compound, space group, system, expt., method, remark, result
Sc3AuZn3Si2, "P-62m, hexagonal", -, -, PET-MAD-S 1.6 (machine-learned potential), -, B0 99 GPa
HgMoO4, "C2/c, monoclinic", uniaxially strained by +1.6% along [100], unstrained HgMoO4 (C2/c): volume = 13.58 Å³/atom (diffraction), WC, -, atomic volume 13.1 A^3/atom
LaAgZnAs2, "P3m1, trigonal", -, -, MS2, -, theoretical lowest direct bandgap 0.299 eV
TlPbGaF6, "P3, trigonal", -, -, DFT-PBEsol, -, lowest Γ-point phonon frequency excluding acoustic modes (imaginary reported as negative) 54.10 1/cm
FeC2N2S2, "C2/m, monoclinic", uniaxially strained by +0.75% along [100], "unstrained FeC2N2S2 (C2/m): volume = 16.92 Å³/atom (10 K, diffraction)", r²SCAN+rVV10, not the ground state, atomic volume 16.5 A^3/atom
Cu2Ga2O5, "R3m, rhombohedral", -, -, PBEsol+SOC, -, magnetic moment per atom 0.21 μ_B/atom
In3Ga2P2As3, R3m, -, -, MACE-MPA-0 (machine-learned potential), -, B0 59 GPa
KPbIrH6, "P3m1, trigonal", -, -, DD-r²SCANH, -, theoretical bandgap 3.37 eV
BiInTe2, "R-3m, rhombohedral", -, -, BEEF-vdW, -, atomic volume 36.2 A^3/atom
WAu2Ag, "P4/mmm, tetragonal", -, -, vdW-DF3-opt1, -, formation enthalpy 0.19 eV/atom
TiCu2Ga, P4/mmm, -, -, DFT (LDA), -, atomic volume 13.0 A^3/atom
HfAg5, "P4/mmm, tetragonal", "biaxial ε∥ = +1%, (001) plane", -, DFT-HSE06, -, theoretical bandgap 0.00 eV
InGaB2N4, "I-42m, tetragonal", -, -, r²SCAN+D3(BJ), -, atomic volume 9.1 A^3/atom
B7P2As3Sb2, R3m, -, -, SCAN, doubtful: it includes the strain energy of another functional's geometry, formation enthalpy 0.03 eV/atom
CsLi2VO4, "I-42m, tetragonal", -, -, LMBJ, -, theoretical bandgap 4.37 eV
LaZrN2, "R-3m, rhombohedral", -, -, MACE-MPA-0 (machine-learned potential), -, polycrystalline shear modulus in the Voigt-Reuss-Hill approximation 113.8 GPa; E_Hill 283.6 GPa; elastic stiffness c11 327.7 GPa; elastic stiffness c12 86.64 GPa; elastic stiffness c13 124.0 GPa; elastic stiffness c33 356.4 GPa
FePtF6, R-3, -, -, r²SCAN+rVV10, -, formation enthalpy -1.95 eV/atom
rock-salt NaCl, Fm-3m, -, "bulk modulus = 24 GPa (NaCl structure, 298 K, adiabatic)", DFT (LDA), -, B0 32 GPa
Mg3TaN3, "Cmcm, orthorhombic", "biaxial ε∥ = -1%, (100) plane", -, MACE-MPA-0 (machine-learned potential), -, "strain energy 0.884 meV/atom; average in-plane normal stress (+ tensile, − compressive) -1.097 GPa"
Ta3MoO6, "R3, rhombohedral", -, -, PET-OMat-S (machine-learned potential), doubtful: the cell is unstable against strain in DFT, elastic stiffness c44 126.5 GPa; νH 0.429
RbIr2As2, "I4/mmm, tetragonal", -, -, DFT-r2SCAN, -, formation enthalpy -0.55 eV/atom
L12 Pt3Ga, "Pm-3m, cubic", -, -, DFT-r2SCAN, -, density of states within about 0.2 eV of the Fermi energy 0.637 states/eV per atom; average vF 3.659 10⁵ m/s
As2Se3, "P-3m1, trigonal", "biaxial ε∥ = +1.6%, (0001) plane", -, SevenNet-l3i5+D3(BJ) (machine-learned potential), without LO-TO splitting, highest phonon wavenumber at q = 0 (without LO–TO splitting) 259 1/cm
Sc3C2, R-3m, -, -, DFT-PBEsol, -, ρλ product along [001] 1392 10⁻¹⁶ Ω m²; energy relative to the P-3m1 phase 8.28 meV/atom